Computed values

| Formula | Symmetry | Case | Theory | Remark | Result | expt. |
|---|---|---|---|---|---|---|
| NaLaPb2O6 | I-42m | on the lattice of NaLaSn2O6 | mBJ | - | calculated bandgap energy 1.18 eV | - |
| ZnGeO2 | P4/nmm | - | LDA | - | enthalpy of formation -1.21 eV per atom | - |
| SnGeO4 | Pnc2 | - | vdW-DF-cx | - | effective mass of electrons 0.19 m_e | - |
| Fe4Ba2P3Br3 | Amm2 | uniaxial strain ∥ [100]: -1.5% | PET-OMat-S (machine-learned potential) | - | total energy per atom referenced to zero strain 0.961 meV/atom; applied uniaxial stress (σ > 0 for tension) -0.880 GPa | - |
| B20 MnSi | P213 | +1.2% uniaxial strain along [110] | MACE-MPA-0 (machine-learned potential) | - | total energy per atom referenced to zero strain 1.506 meV/atom; applied uniaxial stress (σ > 0 for tension) 3.411 GPa | - |
| ordered In0.5Al0.5Sb | R3m | +4.5% [1-100]/[0001] shear strain | PBE | - | softest optical mode frequency at q = 0 (negative if unstable) 39.55 cm^-1 | - |
| ordered CuIn0.5Ga0.5O2 | P-3m1 | (0001) in-plane biaxial strain of -1.2% | PBE | without LO-TO splitting | highest optical phonon frequency at Γ 695 cm^-1 | - |
| ordered Cd0.5Zn0.5S | P3m1 | - | mBJ | - | calculated direct band gap 2.868 eV | - |
| BiO2 | P42/mnm | at 2 GPa | r²SCAN | - | electronic density of states near the Fermi level (within about 0.2 eV) 0.353 states/eV per atom | - |
| CuPt-ordered InGaP2 | R3m | - | PBE0 | - | calculated direct band gap 2.258 eV | band gap = 1.85 eV (CuPt-ordered, 298 K, ordered alloy, smallest gap observed) |
| FeCoB | Ima2 | - | PET-OMat-S (machine-learned potential) | - | enthalpy of formation -0.29 eV per atom | - |
| α-cristobalite silicon dioxide | - | +1.5% [110]/[001] shear strain | PBEsol | - | total energy per atom referenced to zero strain 0.733 meV/atom; shearing stress 1.058 GPa | - |
| Ca2FeSbO6 | P21/m | - | PBE | not the ground state | total magnetic moment per atom 0.47 μB per atom | - |
| AuCa2As | Fm-3m | (110) in-plane biaxial strain of -3% | PBEsol | - | ρ 6.659 g/cm^3; ⟨dNN⟩ 3.002 Å; shortest Au–X distance (X in the first shell) 3.007 Å; maximum distance from Au to its first-shell neighbors 3.106 Å; ε⊥ (normal to the (110) plane) 2.095 % | - |
| CoCdO2 | Cmmm | - | PBE | - | ρ 7.157 g/cm^3; ⟨dNN⟩ 2.258 Å; a 6.487 Å; lattice constant b 9.254 Å; unit-cell edge length c 3.144 Å; mean Co-site bond distance (CN = 6) 2.277 Å | - |
| NbCrF6 | I4/mmm | - | PBE+U | - | largest local magnetic moment (spin contribution) 3.603 μB | - |
| stannous oxide | - | two-dimensional structure, +4% in-plane uniaxial strain perpendicular to the shortest lattice vector, other dimensions fixed | WC | - | electron affinity 3.00 eV | - |
| Ni6BSi2 | P-62m | - | PBEsol | - | mean atomic volume 10.0 Å3/atom | volume = 10.38 Å³/atom (diffraction) |
| SbInSeTe2 | - | two-dimensional structure | HSE06 | doubtful | IP 5.07 eV | - |
| PtK2C2 | P-3m1 | - | PBE | - | elastic stiffness coefficient c33 325.3 GPa; elastic stiffness coefficient c44 5.67 GPa; Poisson's ratio (Hill) 0.299 | - |
| HfGe2Si3N8 | C2 | (001) in-plane biaxial strain of -1% | r²SCAN | - | mean atomic volume 10.7 Å3/atom | - |
| B2 FeCo | Pm-3m | - | LDA | - | total magnetic moment per atom 2.17 μB per atom | saturation moment per atom = 2.35 μB (CuZn type, 0 K, ordered state) |
| Sc4SeS5 | - | sheet | PBEsol0 | doubtful | IP 7.52 eV | - |
| Pb3STe2 | I4/mmm | uniaxial strain ∥ [001]: +2.4% | PBEsol | - | a 4.443 Å; unit-cell edge length c 19.21 Å; ρ 7.959 g/cm^3; ⟨dNN⟩ 3.059 Å; shortest Te–X distance (X in the first shell) 3.154 Å; maximum distance from Te to its first-shell neighbors 3.388 Å | - |
| NiTiSi4 | R-3m | - | PBEsol | - | calculated bandgap energy 0.00 eV | - |
| ordered In0.5Ga0.5N | P-4m2 | +1.8% [110]/[001] shear strain | GFN1-xTB (tight binding) | - | softest optical mode frequency at q = 0 (negative if unstable) 103.0 cm^-1 | - |
| lanthanum hexaboride | Pm-3m | pressurized to 5 GPa | r2SCAN+D3(BJ) | - | mean atomic volume 9.8 Å3/atom | LaB6 (Pm-3m) at ambient pressure: volume = 10.26 Å³/atom (diffraction) |
| ordered AlP0.4As0.6 | R3m | (0001) in-plane biaxial strain of +1% | PBE | - | softest optical mode frequency at q = 0 (negative if unstable) 55.13 cm^-1; one-third of the trace of the high-frequency dielectric tensor 9.012; long-wavelength index of refraction (isotropic average) 3.002 | - |
| InLiCs2Cl6 | R-3m | - | PBEsol | - | hole conductivity effective mass (directional harmonic mean) 1.571 m_e | - |
| ZrSn4Ge5 | R3m | - | MACE-MPA-0 (machine-learned potential) | - | mean atomic volume 29.3 Å3/atom | - |
| ordered Cd0.25Zn0.75Se | P-43m | - | TPSS | doubtful: it includes the strain energy of another functional's geometry | enthalpy of formation -0.64 eV per atom | - |
| ZnCuO2 | P-4m2 | - | WC | doubtful: a missing or small moment may come from starting with too little spin, or none | electronic density of states near the Fermi level (within about 0.2 eV) 0.893 states/eV per atom; average Fermi velocity 1.672 10⁵ m/s; largest local magnetic moment (spin contribution) 0.000 μB | - |